Calculated properties

According to HSE06, B2H6 in P2_1/c, No. 14 has a calculated Eg^dir of 6.96 eV.

According to HSE06, TlSO3Cl in P2_1/m, No. 11 has a calculated Eg^dir of 5.33 eV.

At the HSE06 level, Na3O(NO2) in Amm2, No. 38 shows a calculated Eg^dir of 2.64 eV.

According to HSEsol, WI2Cl4 in P-1, No. 2 has a calculated Eg^dir of 0.75 eV and a crystallographic density Dx of 4.46 g cm⁻³.

At the HSE06 level, TlAlO2 in P213 shows a calculated Eg^dir of 3.85 eV, a calculated Eg^SOC of 3.56 eV, a crystallographic density Dx of 6.94 g cm⁻³ and a ΔE vs. competing phases of 7 meV per atom.

At the HSE06 level, ordered Mg0.25Hg0.75Se in I-42m, No. 121 shows a calculated Eg^dir of 0.78 eV.

According to r²SCAN, Mg(BH4)2 in P4_2nm, No. 102 has a calculated Eg^dir of 5.86 eV.

At the r2SCAN+U level, Ba5Mn2O7 in P-1, No. 2 shows a calculated Eg^dir of 2.43 eV.

At the HSE06 level, PbCdF6 in R-3, No. 148 shows a calculated Eg^dir of 4.30 eV.

At the HSE06 level, Au3NbTe4 in P-43m, No. 215 shows a calculated Eg^dir of 1.76 eV.

At the HSE06 level, B-Ta2O5 in C2/c, No. 15 shows a calculated Eg^dir of 4.93 eV, a crystallographic density Dx of 8.73 g cm⁻³ and a ΔE vs. competing phases of 9 meV per atom. Measurements on Ta2O5 (Amm2) find a band gap of 4.0 eV (powder, diffuse reflectance). Measurements on Ta2O5 (rhombic) find a density of 8.2 g/cm³.

At the HSE06 level, α-Hg2MoO4 shows a calculated Eg^dir of 2.77 eV.

At the r2SCAN+U level, LaYNiO4 in Cmc2_1, No. 36 shows a calculated Eg^dir of 3.28 eV.

At the HSE06 level, Ba2H3PO4(HPO3)2 in P1, No. 1 shows a calculated Eg^dir of 7.52 eV.

At the HSEsol level, TlInCl4 in P2/c shows a calculated Eg^dir of 3.95 eV, a crystallographic density Dx of 4.17 g cm⁻³ and a ΔE vs. competing phases of 34 meV per atom.

At the HSE06 level, RbAgS in Cmcm, No. 63 shows a calculated Eg^dir of 3.33 eV.